Simulation summary

PBEsol predicts that Ga$_7$AlSb$_8$ in Pmm2 (-2.4% biaxial strain in the (001) plane, other dimensions held) has an average nearest-neighbor distance of 2.605 angstrom, a shortest center-to-vertex distance in the Sb coordination polyhedron of 2.602 angstrom and a distance from Sb to its farthest first-shell neighbor of 2.623 angstrom.

PBE gives CuMnO$_2$ in P$\bar{1}$ (at 1.5 GPa) a largest on-site spin moment of 3.537 μ_B. As measured, CuMnO2 (triclinic low-temperature crednerite (C-1 setting), P-1) at ambient pressure has an ordered moment of 3.03 μB (for Mn, 4 K, neutron powder diffraction).

LDA (VWN) predicts that rock salt ThS has a density of states within about 0.2 eV of the Fermi energy of 0.656 states/eV per atom and an average Fermi velocity of 5.906 10⁵ m/s.

PBE+D3(BJ) gives nevskite (BiSe) (-1.6% biaxial strain in the (0001) plane) a cell volume per atom of 28.7 A^3/atom. When unstrained BiSe (Fm-3m) is measured, the volume is 26.87 Å³/atom (diffraction).